Simulation summary

At the GGA-PBE level, ScPb2BiO6 [Fm-3m] (remark: doubtful) shows a density of 8.735 g/cc and an avg. NN distance at the Bi site (6 neighbors) of 2.091 Å.

According to GGA-PBEsol, PdPt₆Si₂ [P6̄2m] has a density of 16.46 g/cc, a mean distance to the closest neighbouring atom of 2.486 Å, a lattice parameter along the a axis of 6.630 Å, a unit cell dimension c of 3.533 Å and an avg. NN distance at the Pd site (9 neighbors) of 2.623 Å.

At the GGA-PBE level, ordered Sn₀.₃₇₅Si₀.₆₂₅ [P3m1] shows a density of 4.027 g/cc, a mean distance to the closest neighbouring atom of 2.497 Å, a lattice parameter along the a axis of 4.118 Å, a unit cell dimension c of 13.94 Å and an avg. NN distance at the Sn site (4 neighbors) of 2.670 Å.

At the GGA-PBEsol level, Ti₂ZrNbO₈ [P4̄m2] shows a density of 5.522 g/cc, a mean distance to the closest neighbouring atom of 1.971 Å, a lattice parameter along the a axis of 3.467 Å, a unit cell dimension c of 10.20 Å and an avg. NN distance at the Nb site (4 neighbors) of 1.958 Å.

When unstrained PbS (galena, Fm-3m) is measured, the density is 7.597 g/cm³ (at STP). According to GGA-PBE, galena (PbS) [Fm-3m] (+3% uniaxial strain along [110]) has a density of 7.246 g/cc, a mean distance to the closest neighbouring atom of 2.997 Å, a shortest Pb nearest-neighbour distance of 2.997 Å, a longest Pb bond length in the first coordination shell of 3.026 Å and a ⟨ε⊥⟩ of -0.898 %.

At the GGA-PBE level, SnZrO₄ [P2/c] shows a density of 5.237 g/cc, a mean distance to the closest neighbouring atom of 2.075 Å, a lattice parameter along the a axis of 5.706 Å, a lattice constant b of 5.704 Å, a unit cell dimension c of 6.076 Å and a conventional-cell β of 118.6 deg.

At the GGA-PBE level, ordered Rb₀.₂Cs₀.₈I₀.₆Br₀.₄ [P4/mmm] shows a density of 4.162 g/cc, a mean distance to the closest neighbouring atom of 3.879 Å, a lattice parameter along the a axis of 4.517 Å, a unit cell dimension c of 22.63 Å and an average I-site bond length (first coordination sphere) of 4.141 Å.

In experiments on Ag (cubic close-packed, Fm-3m), the density is 10.5 g/cm³. According to GGA-PBE, body-centered cubic metallic silver has a density of 9.958 g/cc, a mean distance to the closest neighbouring atom of 2.859 Å, a lattice parameter along the a axis of 3.301 Å and an avg. NN distance at the Ag site (8 neighbors) of 2.859 Å.

According to r2SCAN+rVV10, CrHg₂O₄ [C2/c] has a density of 7.638 g/cc, a mean distance to the closest neighbouring atom of 1.811 Å, a lattice parameter along the a axis of 7.273 Å, a lattice constant b of 13.43 Å, a unit cell dimension c of 5.269 Å and a conventional-cell β of 119.1 deg.

According to GGA-PBEsol, Al₄NiIr₂Co [I4mm] has a density of 10.03 g/cc, a mean distance to the closest neighbouring atom of 2.528 Å, a lattice parameter along the a axis of 4.039 Å, a unit cell dimension c of 12.38 Å and an avg. NN distance at the Ir site (12 neighbors) of 2.648 Å.

In the lab, LiF (NaCl type, Fm-3m) shows a density of 2.64 g/cm³. At the DFT-LDA level, LiF (lithium fluoride) [F4̄3m] shows a density of 2.324 g/cc, a mean distance to the closest neighbouring atom of 1.819 Å, a lattice parameter along the a axis of 4.201 Å and a smallest separation between any lithium atom and another atom of 1.819 Å.

At the GGA-PBEsol level, Ni₂PdMn [Pmmm] shows a density of 9.729 g/cc, a mean distance to the closest neighbouring atom of 2.504 Å, a lattice parameter along the a axis of 2.605 Å, a lattice constant b of 3.482 Å, a unit cell dimension c of 5.247 Å and an avg. NN distance at the Pd site (12 neighbors) of 2.591 Å.

When PtSe2 (P-3m1) is measured, the density is 9.53 g/cm³. According to GGA-PBEsol, PtSe2 [Pa-3] has a density of 10.09 g/cc, a mean distance to the closest neighbouring atom of 2.537 Å, a lattice parameter along the a axis of 6.149 Å and an avg. NN distance at the Pt site (6 neighbors) of 2.537 Å.

Experimentally, CsNbF6 (R-3) has a = 7.866, c = 8.162 Å (diffraction structure determination). At the GGA-PBE level, CsNbF₆ (cesium hexafluoroniobate(V)) [R3̄] shows a density of 3.453 g/cc, a mean distance to the closest neighbouring atom of 2.080 Å, a lattice parameter along the a axis of 8.181 Å and an avg. NN distance at the Nb site (6 neighbors) of 1.919 Å.

At the GGA-PBE level, Li2Ca2AsSb [P4mm] shows a density of 2.692 g/cc, a mean distance to the closest neighbouring atom of 2.684 Å, a lattice parameter along the a axis of 5.864 Å, a unit cell dimension c of 5.216 Å and an average Li-site bond length (first coordination sphere) of 3.015 Å.

In experiments on Hf5Ge3 (P63/mcm), a = 7.941, c = 5.542 Å (D8_8). According to GGA-PBEsol, Hf5Ge3 [P63/mcm] has a density of 12.35 g/cc, a mean distance to the closest neighbouring atom of 2.723 Å, a lattice parameter along the a axis of 7.918 Å, a unit cell dimension c of 5.501 Å and an average Hf-site bond length (first coordination sphere) of 3.089 Å.

As measured, TiO2 (rutile, P42/mnm) has a density of 4.24 g/cm³. At the GGA-PBE level, TiO2 [P3221] shows a density of 2.208 g/cc, a mean distance to the closest neighbouring atom of 1.817 Å, a lattice parameter along the a axis of 5.743 Å, a unit cell dimension c of 6.310 Å and an avg. NN distance at the Ti site (4 neighbors) of 1.818 Å.

At the GGA-PBE level, K₅NCl₂ [P4/mmm] shows a density of 1.793 g/cc, a mean distance to the closest neighbouring atom of 3.099 Å, a lattice parameter along the a axis of 4.810 Å, a unit cell dimension c of 11.23 Å and an avg. NN distance at the Cl site (9 neighbors) of 3.567 Å.

At the GGA-PBE level, PdCoGeSi [P2₁] shows a density of 7.960 g/cc, a mean distance to the closest neighbouring atom of 2.370 Å, a lattice parameter along the a axis of 4.618 Å, a lattice constant b of 4.582 Å, a unit cell dimension c of 5.253 Å and a conventional-cell β of 93.14 deg.

At the GGA-PBE level, In₃Ga₂BN₆ [Cm] shows a density of 6.297 g/cc, a mean distance to the closest neighbouring atom of 1.890 Å, a lattice parameter along the a axis of 12.31 Å, a lattice constant b of 3.313 Å, a unit cell dimension c of 7.732 Å and a conventional-cell β of 104.6 deg.

At the GGA-PBE level, Zr₂NTe [P4/mmm] shows a density of 6.882 g/cc, a mean distance to the closest neighbouring atom of 2.693 Å, a lattice parameter along the a axis of 3.810 Å, a unit cell dimension c of 5.386 Å and an avg. NN distance at the Te site (6 neighbors) of 2.694 Å.

At the GGA-PBEsol level, ordered PbHf₀.₅Ti₀.₅O₃ [Fm3̄m] (-2.25% biaxial strain in the (001) plane) shows a density of 9.734 g/cc, a mean distance to the closest neighbouring atom of 2.108 Å, a shortest Ti nearest-neighbour distance of 1.903 Å, a longest Ti bond length in the first coordination shell of 1.995 Å and an out-of-plane strain ε⊥ for the (001) orientation of 1.627 %.

Measurements on MoC (γ, hexagonal, P-6m2) find a density of 8.65 g/cm³. At the GGA-PBEsol level, MoC (molybdenum monocarbide) [P6₃mc] shows a density of 7.660 g/cc, a mean distance to the closest neighbouring atom of 2.041 Å, a lattice parameter along the a axis of 3.529 Å, a unit cell dimension c of 8.682 Å and an avg. NN distance at the Mo site (4 neighbors) of 2.057 Å.

At the GGA-PBEsol level, SnSi3Ge4 [P-43m] (+2% biaxial strain in the (001) plane) shows a density of 4.383 g/cc, a mean distance to the closest neighbouring atom of 2.459 Å, a shortest Ge nearest-neighbour distance of 2.439 Å, a longest Ge bond length in the first coordination shell of 2.590 Å and an out-of-plane strain ε⊥ for the (001) orientation of -1.679 %.